DFT results

InNiGe (space group F-43m, No. 216), neutral Ni-on-Ge antisite (Ni(Ge)), 24-atom cell
functional: DFT (PBEsol)
DOS within ~0.4 eV of E_F: 0.501 states/eV per atom

Ag2CrGaF8 (space group Cmmm, No. 65), neutral Ag-site vacancy (V(Ag)), 24-atom cell, from the pure elements
functional: SCAN+rVV10
remark: doubtful: it includes the strain energy of another functional's geometry
formation enthalpy: 1.29 eV

Sr5O4 (space group I4/m, No. 87), W-for-Sr substitution (W(Sr)) (5-fold site), 1 in 20
functional: r2SCAN+D3(BJ)
remark: doubtful: differences from other cells or methods may come from unequal k-meshes, smearings or other settings
maximum local spin moment: 1.635 Bohr magnetons

PuP (space group Fm-3m, No. 225)
functional: optB88-vdW
DOS within ~0.4 eV of E_F: 2.631 states/eV per atom
spin polarization near the Fermi level: 93.07 %
maximum local spin moment: 4.825 Bohr magnetons
measured: ordered moment = 0.75 μB (for Pu)

MgFeCr3AlO8 (space group R3m), neutral H interstitial, 28-atom cell
functional: DFT (r2SCAN)
remark: not the ground state; doubtful: the run may have ended in a false, metastable or unconverged electronic or spin state
DOS within ~0.4 eV of E_F: 0.190 states/eV per atom
spin polarization near the Fermi level: -96.30 %

Au4In2SnSb (space group I4/mmm, No. 139), Bi-for-Sn substitution (Bi(Sn)), 1 in 4
functional: r2SCAN+SOC
remark: doubtful: it includes the strain energy of another functional's geometry
substitutional energy: 0.40 eV

B2TeSeS2 (space group P-1, No. 2)
functional: r2SCAN+D3(BJ)
remark: doubtful
average electron effective mass: 1.34 mₑ

Be2SnGeP4 (space group I-4, No. 82)
functional: HSE12s
atomic volume: 18.4 Å3/atom

MgAu2AgAl2 (space group P-3m1)
functional: PET-MAD-S 1.6 (machine-learned potential)
lowest optical phonon frequency at Γ (imaginary shown as negative): 55.77 cm-1

NaMoF6 (space group Fm-3m, No. 225)
functional: DFT (PBEsol)
DOS within ~0.2 eV of E_F: 0.977 states/eV per atom
spin polarization near the Fermi level: 100 %
maximum local spin moment: 0.820 Bohr magnetons

MgGa2SnN4 (space group Pm, No. 6), neutral Mg-on-Sn antisite (Mg(Sn)), 32-atom cell, from the pure elements
functional: MS-PBEl
remark: doubtful: it includes the strain energy of another functional's geometry
formation enthalpy: 1.05 eV

Cs2NaTiCl6 (space group Fm-3m, No. 225)
functional: DFT (r2SCAN)
cell length a: 10.40 angstrom
ρ: 3.240 g cm⁻³
average nearest-neighbor distance ⟨d_NN⟩: 2.717 angstrom
shortest interatomic distance: 2.434 angstrom
measured: a = 10.394 Å (X-ray powder diffraction)

CrGaAl2 (space group I4/mmm)
functional: SOGGA11
DOS within ~0.4 eV of E_F: 0.417 states/eV per atom
maximum local spin moment: 1.553 Bohr magnetons

CoCuAl2 (space group Fm-3m, No. 225), Zn-for-Cu substitution (Zn(Cu)), 1 in 8
functional: DFT (r2SCAN)
cell length a: 5.789 angstrom
⟨d_NN⟩ (dopant site, 8-fold coordination): 2.546 angstrom
lattice volume change on a per-atom basis: 0.679 %

Rh5Cu (space group C2/m, No. 12)
functional: PET-OMAD-S (machine-learned potential)
E_f: 0.05 eV/atom

MgLu2TiO6 (space group R-3), (11-20) surface, 5.4 Å film
functional: DFT (PBEsol)
ionization potential: 6.23 eV